{"formula": "LiLa2TaO6", "sg": "R-3", "xc": "DFT-HSE06", "computed direct band gap [eV]": 5.86, "ρ [g/cm^3]": 7.36, "ΔE vs. competing phases [meV atom⁻¹]": 35}
{"formula": "SmAg2In", "sg": "Fm-3m", "xc": "DFT-PBEsol", "non-f band gap (PBEsol, valence from the Hubbard-I limit) [eV]": 0.0}
{"formula": "LaBiIrO6", "sg": "P-1", "xc": "DFT-r2SCAN", "ρ [g/cm^3]": 9.20, "ΔE vs. competing phases [meV atom⁻¹]": 51, "cohesive energy E_c [eV per atom]": 5.09}
{"formula": "Lu3H3Te2Se", "sg": "P3m1", "xc": "vdW-DF-cx", "total magnetic moment per atom [Bohr magnetons per atom]": 0.00}
{"formula": "MgAg3Ga2", "sg": "Immm", "case": "no spin", "xc": "DFT-r2SCAN", "mean atomic volume [Å³ per atom]": 17.2}
{"formula": "double perovskite lanthanum magnesium titanate", "xc": "Slack's formula on r2SCAN's elastic constants", "lattice thermal conductivity estimated with the Slack equation at 300 K [W m⁻¹ K⁻¹]": 10.6}
{"formula": "LiNi3B2", "sg": "P6222", "xc": "DFT-r2SCAN", "total magnetic moment per atom [Bohr magnetons per atom]": 0.00}
{"formula": "wolframite-type NiMoO4", "sg": "P2/c", "xc": "r2SCAN+U", "ρ [g/cm^3]": 5.69, "ΔE vs. competing phases [meV atom⁻¹]": -64}
{"formula": "TaIrSn", "sg": "F-43m", "case": "start: r²SCAN", "expt.": "smallest direct gap = 2.4 eV (powder, diffuse reflectance)", "xc": "G0W0@r2SCAN", "minimum over k of E_c(k) − E_v(k) in r2SCAN-based G0W0 [eV]": 2.08, "G₀W₀/r²SCAN gap difference E_g(direct) − E_g(fundamental) [eV]": 0.70}
{"formula": "BaMg4Si2", "sg": "P42/mnm", "xc": "DFT-PBE", "ρ [g/cm^3]": 2.89, "ΔE vs. competing phases [meV atom⁻¹]": 32, "cohesive energy E_c [eV per atom]": 2.65, "DOS at the Fermi level [per eV per atom]": 0.37}
{"formula": "KPd2S3", "sg": "R-3m", "xc": "DFT-HSE06", "computed direct band gap [eV]": 1.87, "ρ [g/cm^3]": 4.17}
{"formula": "BaRhN", "sg": "P63/mmc", "xc": "DFT-HSE06", "computed E_gap [eV]": 0.00}
{"formula": "CuCo2FeS4", "sg": "C2", "xc": "DFT-r2SCAN", "maximum local moment m_max [Bohr magnetons]": 3.35, "saturation magnetic polarisation J_s [T]": 0.00}
{"formula": "CsCu3Si4O12", "sg": "C2/m", "xc": "DFT-r2SCAN", "mean atomic volume [Å³ per atom]": 12.7}
{"formula": "Cs3NiO2(O2)2", "sg": "C2/c", "xc": "r2SCAN+U", "remark": "the magnetic order is undecided", "total magnetic moment per atom [Bohr magnetons per atom]": 0.30}
{"formula": "Mg4Co5Si3", "sg": "Amm2", "xc": "DFT-r2SCAN", "mean atomic volume [Å³ per atom]": 13.2}
{"formula": "Li2HfF6", "sg": "P-31m", "xc": "DFT-r2SCAN", "total magnetic moment per atom [Bohr magnetons per atom]": 0.00}
{"formula": "WRh3", "sg": "P63/mmc", "expt.": "volume = 14.00 Å³/atom (diffraction)", "xc": "DFT-r2SCAN", "mean atomic volume [Å³ per atom]": 14.0}
{"formula": "K3Rh", "sg": "Fm-3m", "xc": "r2SCANh", "mean atomic volume [Å³ per atom]": 31.9}
{"formula": "Sr2NiTaO6", "sg": "Fm-3m", "xc": "r2SCAN+U", "remark": "the magnetic order is undecided", "maximum local moment m_max [Bohr magnetons]": 1.24, "saturation magnetic polarisation J_s [T]": 0.10, "absolute DOS spin polarization at E_F [%]": 100, "min(E_non-FM) − E_FM [meV per magnetic atom]": 0.4}
{"formula": "ScTeI", "sg": "Pmmn", "case": "gap: HSE06, wavelength: 589, thickness: 500", "xc": "an independent-particle absorption spectrum (r2SCAN+D4, shifted to HSE06's gap)", "computed optical absorption edge minus bandgap [eV]": 0.44, "variation of the optical absorption onset with polarisation [eV]": 0.62, "α(589 nm) [per μm]": 6.10, "theoretical maximum solar cell efficiency for a film 500 nm thick [%]": 18.1}
{"formula": "Pt3Sb", "sg": "Pm-3m", "xc": "DFT-r2SCAN", "ρ [g/cm^3]": 17.59, "cohesive energy E_c [eV per atom]": 4.98, "DOS at the Fermi level [per eV per atom]": 1.13}
{"formula": "CsAs2F7", "sg": "C2/m", "xc": "DFT-r2SCAN", "mean atomic volume [Å³ per atom]": 18.4}
{"formula": "Ba2BN2H", "sg": "Cmcm", "xc": "r2SCANh", "E_f [eV per atom]": -1.04}